| compound | theory | volume [Å³/atom] | experiment |
|---|---|---|---|
| β-tin silicon | revPBE+D3(BJ) | 14.3 | Si (Fd-3m): volume = 20.02 Å³/atom (diffraction) |